Computed values

## orthorhombic IrSi
r2SCAN+D4 results
formation enthalpy: -0.7 eV atom⁻¹
measured: formation enthalpy = -128.8 kJ/mol (powder, high-temperature direct synthesis calorimetry)

## trirutile CoSb₂O₆
BEEF-vdW results
volume per atom: 12 Å^3/atom
measured: volume = 11.14 Å³/atom (diffraction)

## AgAuTe₄ (P2/c, #13)
BLYP, Reuss's bound, as under hydrostatic pressure results
K_0: 14 GPa
measured: bulk modulus = 41.1 GPa (low-pressure monoclinic P2/c, single crystal, 300 K, high-pressure XRD)

## K₂CuIn₃Se₆ (C2/c, #15)
HSE06+D3 results
remark: it relaxed far from the starting structure
calculated minimum vertical gap between the valence and conduction bands: 1.98 eV